Formula  Symmetry  Case  experiment  Theory  Remark  Result
Ca2Ni6GaC  R-3m  -  -  MACE-MPA-0 (machine-learned potential)  -  compression modulus 107 GPa
Mg4Pt2GaPb  P-6m2  -  -  LDA  -  heat of formation -0.52 eV per atom
YPd5Al4  P4/mmm  ε_[100] = +0.75%, uniaxial  -  HSE06  doubtful: differences from other cells or methods may come from unequal k-meshes, smearings or other settings  energy relative to the unstrained structure 0.156 meV atom⁻¹; σ_uniaxial (tensile > 0) 0.292 GPa
NaH6PO6  P2_12_12_1  P = 5 GPa  -  r²SCAN+D3(BJ)-ATM  -  calculated band-gap energy 6.56 eV
Hf2Ni2AlAs  I-42d  -  -  HSE06  doubtful  CBM effective mass 0.46 m_e
Pb2MgNSb  P4/mmm  -  -  OFR2  -  near-Fermi-level density of states (DOS, window half-width ≈ 0.2 eV) 0.328 states/eV per atom
NaAu3ZrTe4  P-42m  -3.6% biaxial strain in the (100) plane, other dimensions held  -  r2SCAN  -  energy relative to the unstrained structure 27.46 meV atom⁻¹; average in-plane stress (tensile positive) -4.412 GPa
Sn2GeS6  R-3  -  -  rev-vdW-DF2  -  calculated minimum direct band gap 1.138 eV
alpha-As2Te3  C2/m  +1% uniaxial strain along [001]  unstrained As2Te3 (monoclinic, C2/m): band gap 1.0 eV (0 K)  r²SCAN+rVV10  -  calculated minimum direct band gap 0.641 eV
Cu7Au2  P-31m  -  -  rMS-RPBEl  -  near-Fermi-level density of states (DOS, window half-width ≈ 0.2 eV) 0.279 states/eV per atom
SrTa2O6  C2/m  -  SrTa2O6 (Pnma): volume 13.12 Å³/atom (diffraction)  r2SCAN  -  volume per atom 14.8 Å³/atom
ZnAg3  Pm-3m  -  -  MS-PBEl  -  volume per atom 16.4 Å³/atom
Ti4CrMoFe2  P4/mmm  -  -  PBEsol  -  volume per atom 13.4 Å³/atom
SnGe5S3Te3  Cm  -  -  PET-OMat-S (machine-learned potential)  -  heat of formation -0.17 eV per atom
Mo2IrPt5  Amm2  ε_biax = +2% in the (001) plane  -  PET-OMat-S (machine-learned potential)  -  volume per atom 15.7 Å³/atom
TiNb5B3  R3  lattice fixed to that of TiNb5C3  -  r2SCAN  -  avg. NN distance rNN 2.218 angstrom; mean bond length between the B site and its 6 nearest neighbours 2.223 angstrom
Ca4Zr3O10  I4/mmm  -  -  LDA  -  reciprocal of the direction-averaged inverse hole effective mass 1.335 m_e
FeNiAl2  P4/mmm  -  -  SCAN+rVV10  -  near-Fermi-level density of states (DOS, window half-width ≈ 0.2 eV) 0.442 states/eV per atom; mean magnitude of the group velocity on the Fermi surface 4.026 10⁵ m/s
Ba2SrSn2O7  I4/mmm  P = 10 GPa  -  SevenNet-l3i5 (machine-learned potential)  -  volume per atom 14.6 Å³/atom
MoCo3B2  P6/mmm  -  -  vdW-DF2  -  calculated band-gap energy 0.00 eV
C4H8N10O8  P-1  -  volume 9.79 Å³/atom (296 K, diffraction)  rVV10  -  volume per atom 9.7 Å³/atom
Cd3HgTe4  Pmm2  -  Cd0.75Hg0.25Te (alloy, F-43m): optical gap 1.03 eV (film, electrodeposited, annealed at 300 C, optical absorption)  HSE06  -  calculated minimum direct band gap 1.061 eV; reciprocal of the direction-averaged inverse hole effective mass 0.174 m_e
CaInSn  P63/mmc  at 0.5 GPa  -  HISS  -  calculated band-gap energy 0.00 eV
LiHf2Cl6  P-31m  at 0.5 GPa  -  BLYP  -  volume per atom 22.8 Å³/atom
SrIrPd  Imma  lattice fixed to that of SrIrNi  -  PBEsol  -  near-Fermi-level density of states (DOS, window half-width ≈ 0.2 eV) 0.563 states/eV per atom; VRH shear modulus G 74.15 GPa; Young's modulus (Voigt–Reuss–Hill average) 197.5 GPa; isotropic Poisson ratio (VRH) 0.332; polycrystalline P-wave velocity 4.890 km/s; transverse wave speed cT in a polycrystalline solid 2.454 km/s
CuZnS2  P3m1  -  -  r2SCAN  -  near-Fermi-level density of states (DOS, window half-width ≈ 0.2 eV) 0.474 states/eV per atom; mean magnitude of the group velocity on the Fermi surface 3.946 10⁵ m/s
Cs2RhI5  P4/mmm  -  -  PBEsol  -  volume per atom 42.9 Å³/atom
C15b MgYNi4  -  -  -  r2SCAN  -  near-Fermi-level density of states (DOS, window half-width ≈ 0.2 eV) 0.759 states/eV per atom
Rh5Co  P-3m1  ε_biax = -0.5% in the (0001) plane  -  rVV10  -  volume per atom 13.9 Å³/atom
monoclinic BaBiO3  C2/m  [001] axis strained by +3%, remaining dimensions unchanged  -  PET-OMat-S (machine-learned potential)  -  energy relative to the unstrained structure 8.736 meV atom⁻¹; σ_uniaxial (tensile > 0) 5.340 GPa
ZnZrPd2  P6_3/mmc  -  -  PET-OMAD-S (machine-learned potential)  -  heat of formation -0.67 eV per atom
MnFe2Al  P4/mmm  -  MnFe2Al (Fm-3m): saturation moment per atom 0.395 μB (magnetization)  PBEsol  -  magnetic moment per atom 1.47 μB/atom